Computed values

SnGe3Si4C8 (#160) | PET-OMat-S (machine-learned potential) | mean atomic volume: 11.8 Å3/atom
MnBi2Te4 (#166) | rev-vdW-DF2 | mean atomic volume: 31.5 Å3/atom; vs experiment: volume 31.69 Å³/atom (diffraction)
Sr2NbTiO6 (P4/mmm) | DFT (PBEsol) | mean atomic volume: 12.4 Å3/atom
KSbSe2 (#13) | PET-OMat-S+D3(BJ) (machine-learned potential) | mean atomic volume: 31.4 Å3/atom; vs experiment: KSbSe2 (P-1): volume 30.48 Å³/atom (diffraction)
Si3C (#160) | DFT (PBE) | mean atomic volume: 14.8 Å3/atom
HfMoO5 (#31) | PET-MAD-S 1.6 (machine-learned potential) | mean atomic volume: 14.3 Å3/atom
NiSb2 (Pnnm) | DFT-LDA | mean atomic volume: 20.4 Å3/atom; vs experiment: volume 20.95 Å³/atom (diffraction)
BaS2 (#15) | DFT-LDA | mean atomic volume: 27.3 Å3/atom; vs experiment: volume 29.04 Å³/atom (diffraction)
InGaAlP3 (#8) | DFT (PBEsol) | mean atomic volume: 21.8 Å3/atom
HfZr (#187) | MACE-MPA-0 (machine-learned potential) | mean atomic volume: 23.0 Å3/atom
Pb2SeS (#123) | PET-OMat-S (machine-learned potential) | mean atomic volume: 28.6 Å3/atom
calcite-type AlBO3 (R-3c) | MACE-MPA-0 (machine-learned potential) | mean atomic volume: 8.2 Å3/atom; vs experiment: volume 7.91 Å³/atom (diffraction)
CdTiO3 (#161) | DFT (PBEsol) | mean atomic volume: 11.2 Å3/atom; vs experiment: CdTiO3 (Pna21): volume 11.03 Å³/atom (diffraction)
InBAsBi (#160) | DFT (PBE) | mean atomic volume: 25.4 Å3/atom
Si2GeC (I212121) | PET-OMat-S (machine-learned potential) | mean atomic volume: 15.5 Å3/atom
wurtzite BP (P63mc) | PET-OMAD-S (machine-learned potential) | mean atomic volume: 11.6 Å3/atom; vs experiment: BP (F-43m): volume 11.77 Å³/atom (diffraction)